Formula & Symmetry & Case & Theory & Result & measured \\
\hline
B1 lead selenide & - & - & PET-OMat-S (machine-learned potential) & volume 30.0 A^3/atom & volume = 28.45 Å³/atom (120 K, diffraction) \\
HfNbN$_2$ & #123 & - & PBE & N(E) within ~0.2 eV of E$_F$ 0.447 states/eV per atom; mean Fermi speed 8.275 10⁵ m/s & - \\
Ag$_4$GeSe$_2$S$_2$ & #113 & - & LDA & calculated band-gap energy 0.00 eV & - \\
Sr4Bi3 & I-43d & +2.4% shear strain between [110] and [001] & PBE & calculated band-gap energy 0.00 eV & - \\